HSE06 predicts that orthorhombic beryllium silicate in Pnnm has a calculated band gap of 7.84 eV. When Be2SiO4 (R-3) is measured, the band gap is 8.5 eV (single crystal, 300 K, estimate from VUV reflection and luminescence excitation spectra).
r2SCAN gives monoclinic TlCr$_2$RuO$_8$ in C2/m a calculated band gap of 0.30 eV.
r2SCAN gives scheelite-type thallium pertechnetate a calculated band gap of 2.52 eV.
HSE06 gives tetragonal lithium indium selenide in P-42c a calculated band gap of 2.30 eV. When LiInSe2 (Pna21) is measured, the band gap is 2.85 eV.
HSE06 gives wurtzite GaN in P63mc a calculated band gap of 3.20 eV. When it is measured, the band gap is 3.4 eV (hexagonal).
r2SCANh predicts that molybdenum(VI) oxide-II has a calculated band gap of 3.24 eV. In the lab, MoO3 (Pnma) shows a band gap of 2.8 eV (powder, diffuse reflectance).
HSE06 predicts that tetragonal CsAuI$_2$ in I-42m has a calculated band gap of 3.50 eV.
HSE06 predicts that beta-platinum dioxide has a calculated band gap of 2.04 eV. In experiments on PtO2 (P-3m1), the band gap is 1.8 eV (nanostructure, quoted from Jin et al.).